Computed values

| Formula | Space group | Method | Remark | Result | experiment |
|---|---|---|---|---|---|
| CeSi | Pnma | DFT-r2SCAN | the magnetic order is undecided | largest atomic moment 1.05 μB; magnetisation 0.00 T; size of the spin polarisation at Fermi level 0.00 %; lead of parallel spins over the best other order -0.4 meV per magnetic atom | saturation moment per atom = 0.875 μB (orthorhombic FeB-type, single crystal) |
| BeCN2 | No. 36 | DFT-r2SCAN | - | density 2.69 g/cm³; energy above competing phases -86 meV/atom; cohesive energy 5.83 eV/atom | - |
| InBrCl2 | No. 136 | r²SCAN+rVV10 | - | density-of-states mass of the electrons 0.41 mₑ; density-of-states mass of the holes 1.52 mₑ; electrons' least distance to the next band, among the states near their edge 0.44 eV; electron mass in the lightest direction 0.40 mₑ; electron mass in the heaviest direction 0.48 mₑ; distance from the electrons' edge to the other spin's 0.00 eV | - |
| Be2SiC2 | No. 115 | DFT-r2SCAN | - | density 2.85 g/cm³; energy above competing phases 44 meV/atom; cohesive energy 5.75 eV/atom | - |